DFT results

| Crystal | Symmetry | Case | Method | Remark | Result | experiment |
|---|---|---|---|---|---|---|
| tetragonal Co2NiAl5 | I4mm | -1.2% axial strain in the [100] direction | DFT (r2SCAN) | - | cell parameter along the c axis 12.61 Å; mass per unit volume 5.239 g cm⁻³; mean nearest-neighbor separation 2.476 Å; min. Co–1NN distance 2.434 Å; maximum first-shell bond length around cobalt 3.203 Å; average transverse strain 0.613 % | - |
| 3R graphite (C) | - | +1% axial strain in the [11-20] direction | r2SCAN+rVV10 | - | cell parameter along the c axis 10.03 Å; mass per unit volume 2.262 g cm⁻³; mean nearest-neighbor separation 1.419 Å; min. C–1NN distance 1.419 Å; maximum first-shell bond length around carbon 1.428 Å; average transverse strain -0.039 % | unstrained C (graphite 3R, R-3m): a = 2.46, c = 10.03 Å; unstrained C (graphite, P63/mmc): density = 2.22 g/cm³ (293 K) |
| trigonal HfSn3S6Se2 | P3m1 | -3% isotropic strain within the (10-10) plane | HSE06+D3 | - | cell parameter along the c axis 23.99 Å; mass per unit volume 5.335 g cm⁻³; mean nearest-neighbor separation 2.560 Å; min. Hf–1NN distance 2.526 Å; maximum first-shell bond length around hafnium 2.556 Å; out-of-plane strain ε⊥ for the (10-10) orientation 0.878 % | - |
| TlSe-type InGaTe2 | I4/mcm | -3% biaxial strain in the (100) plane | DFT (r2SCAN) | - | cell parameter along the c axis 6.581 Å; mass per unit volume 6.102 g cm⁻³; mean nearest-neighbor separation 2.802 Å; min. Te–1NN distance 2.639 Å; maximum first-shell bond length around tellurium 2.639 Å; out-of-plane strain ε⊥ for the (100) orientation 2.904 % | - |
| tetragonal Nb4O5 | P42/nmc | -1.2% isotropic strain within the (100) plane | DFT (r2SCAN) | - | cell parameter along the c axis 4.753 Å; mass per unit volume 7.121 g cm⁻³; mean nearest-neighbor separation 2.083 Å; min. O–1NN distance 2.067 Å; maximum first-shell bond length around oxygen 2.201 Å; out-of-plane strain ε⊥ for the (100) orientation 1.107 % | unstrained Nb4O5 (P42/nmc): a = 6.651, c = 4.814 Å (diffraction) |
| tetragonal Au4Cu3In | I4/mmm | +2.4% axial strain in the [100] direction | DFT (r2SCAN) | - | cell parameter along the c axis 14.04 Å; mass per unit volume 14.39 g cm⁻³; mean nearest-neighbor separation 2.704 Å; min. In–1NN distance 2.833 Å; maximum first-shell bond length around indium 2.998 Å; average transverse strain -1.068 % | - |
| wurtzite MnTe | - | -2% isotropic strain within the (10-10) plane | DFT-PBEsol | not the ground state | cell parameter along the c axis 7.071 Å; mass per unit volume 5.031 g cm⁻³; mean nearest-neighbor separation 2.694 Å; min. Te–1NN distance 2.694 Å; maximum first-shell bond length around tellurium 2.701 Å; out-of-plane strain ε⊥ for the (10-10) orientation 2.457 % | unstrained MnTe (hexagonal, P63/mmc): density = 6 g/cm³ (298 K); unstrained MnTe (wurtzite, P63mc): a = 4.48, c = 7.32 Å (298 K) |
| tetragonal HgF | I4/mmm | at 0.5 gigapascals | HSE06+D3 | doubtful: two programs disagree under rev-vdW-DF2 | cell parameter along the c axis 10.96 Å; mean nearest-neighbor separation 2.147 Å; min. F–1NN distance 2.147 Å; maximum first-shell bond length around fluorine 2.147 Å | HgF (D3_1 type, I4/mmm) at ambient pressure: a = 3.67, c = 10.9 Å |
| tetragonal FeGa3 | P42/mnm | -0.75% axial strain in the [100] direction | hybrid DFT (HSE06) | - | cell parameter along the c axis 6.481 Å; mass per unit volume 7.135 g cm⁻³; mean nearest-neighbor separation 2.348 Å; min. Fe–1NN distance 2.324 Å; maximum first-shell bond length around iron 2.730 Å; average transverse strain 0.213 % | unstrained FeGa3 (P42/mnm): a = 6.253, c = 6.546 Å (1.5 K, neutron powder diffraction) |
| Zr4PtCu | I422 | +1% biaxial strain in the (100) plane | DFT (r2SCAN) | - | cell parameter along the c axis 5.337 Å; mass per unit volume 8.714 g cm⁻³; mean nearest-neighbor separation 2.774 Å; min. Cu–1NN distance 2.669 Å; maximum first-shell bond length around copper 2.858 Å; out-of-plane strain ε⊥ for the (100) orientation -1.243 % | - |
| tetragonal Ga2S2Te | I41md | -0.5% axial strain in the [100] direction | hybrid DFT (HSE06) | - | cell parameter along the c axis 10.28 Å; mass per unit volume 4.214 g cm⁻³ | - |
| Cu4O3 | I41/amd | +0.75% uniaxial strain along [100] | DFT (r2SCAN) | - | cell parameter along the c axis 9.812 Å; mass per unit volume 6.030 g cm⁻³; mean nearest-neighbor separation 1.860 Å; min. Cu–1NN distance 1.826 Å; maximum first-shell bond length around copper 1.985 Å; average transverse strain -0.185 % | unstrained Cu4O3 (paramelaconite, tetragonal, I41/amd): a = 5.84, c = 9.93 Å, density = 6.04 g/cm³ |
| tetragonal Fe4AlSi3 | P4/mmm | -1.6% isotropic strain within the (100) plane | DFT (r2SCAN) | - | cell parameter along the c axis 5.417 Å; mass per unit volume 6.838 g cm⁻³; mean nearest-neighbor separation 2.332 Å; min. Al–1NN distance 2.365 Å; maximum first-shell bond length around aluminum 2.403 Å; out-of-plane strain ε⊥ for the (100) orientation 0.990 % | - |
| rhombohedral AgBC4PN3 | R3m | +1.2% axial strain in the [11-20] direction | hybrid DFT (HSE06) | - | cell parameter along the c axis 10.82 Å; mass per unit volume 1.903 g cm⁻³; mean nearest-neighbor separation 1.380 Å; min. N–1NN distance 1.151 Å; maximum first-shell bond length around nitrogen 1.152 Å; average transverse strain -0.497 % | - |
| rhombohedral Al6C3N2 | R-3m | +0.5% axial strain in the [1-100] direction | DFT (r2SCAN) | - | cell parameter along the c axis 40.20 Å; mass per unit volume 3.046 g cm⁻³; mean nearest-neighbor separation 1.898 Å; min. Al–1NN distance 1.815 Å; maximum first-shell bond length around aluminum 2.012 Å; average transverse strain -0.132 % | unstrained Al6C3N2 (R-3m): a = 3.248, c = 40.03 Å (diffraction), density = 3.076 g/cm³ (X-ray density, X-ray diffraction) |
| CrTiNbN3 | P3m1 | +1.5% biaxial strain in the (10-10) plane | DFT-PBEsol | - | cell parameter along the c axis 7.341 Å; mass per unit volume 6.771 g cm⁻³; mean nearest-neighbor separation 2.085 Å; min. N–1NN distance 2.049 Å; maximum first-shell bond length around nitrogen 2.206 Å; out-of-plane strain ε⊥ for the (10-10) orientation -1.108 % | - |